DFT results

With r2SCAN+rVV10, we obtain for a substitutionally disordered alloy of InxLa1−xTe (x = 0.5) (Fm-3m, No. 225) a mean atomic volume of 36.0 Å3/atom. Calculations on high-pressure delta-V2O5 with r2SCAN yield a mean atomic volume of 10.2 Å3/atom. In experiments on V2O5 (Pmmn), the volume is 12.65 Å³/atom (diffraction). With r2SCAN+rVV10, we obtain for 3R-MoS2 (R3m, No. 160) a mean atomic volume of 18.0 Å3/atom. As measured, it has a volume of 17.61 Å³/atom (diffraction). With r2SCAN+rVV10, we obtain for Tl2SrGeO4 (Pmn2_1, No. 31) a mean atomic volume of 19.9 Å3/atom.